Simulation summary

Calculations on rhombohedral CrBr$_{3}$ (chromium tribromide) [No. 148] with BEEF-vdW yield a magnetic moment per atom of 0.75 μB/atom. Measurements on CrBr3 (R-3) find a saturation moment per atom of 0.7125 μB (single crystal, 2 K, magnetometry). With revPBE, we obtain for MgZn2-type ScOs$_{2}$ a magnetic moment per atom of 0.00 μB/atom. Calculations on cubic HoRh [No. 221] with optB86b-vdW (remark: 4f moments left out) yield a magnetic moment per atom of 0.00 μB/atom. With DFT-HSE06, we obtain for monoclinic KEuSiS$_{4}$ [No. 4] a magnetic moment per atom of 0.86 μB/atom. Calculations on Cs2KMnF6 [Fm-3m] with optB86b-vdW yield a magnetic moment per atom of 0.40 μB/atom. With r2SCAN+D4, we obtain for orthorhombic LaNi$_{12}$B$_{6}$ [No. 36] a magnetic moment per atom of 0.00 μB/atom. Calculations on nickelphosphide (trinickel phosphide) with vdW-DF-cx yield a magnetic moment per atom of 0.00 μB/atom. Calculations on GdAgGe [P-62m] with LAK yield a magnetic moment per atom of 0.78 μB/atom. Calculations on almandine (Fe$_{3}$Al$_{2}$Si$_{3}$O$_{12}$) with PBE0 yield a magnetic moment per atom of 0.20 μB/atom. Calculations on A15 V$_{3}$Sn [No. 223] with BLYP yield a magnetic moment per atom of 0.00 μB/atom. Calculations on hexagonal Nd$_{3}$Ni$_{13}$B$_{2}$ [No. 191] with optB86b-vdW (remark: 4f moments left out) yield a magnetic moment per atom of 0.06 μB/atom. Experimentally, Nd3Ni13B2 (phase not stated) has a saturation moment per atom of 0.381 μB (4.2 K, at 9 T). Calculations on cadmium chromium selenide spinel with r2SCAN+rVV10 yield a magnetic moment per atom of 0.86 μB/atom. Experimentally, it has a saturation moment per atom of 0.803 μB (spinel).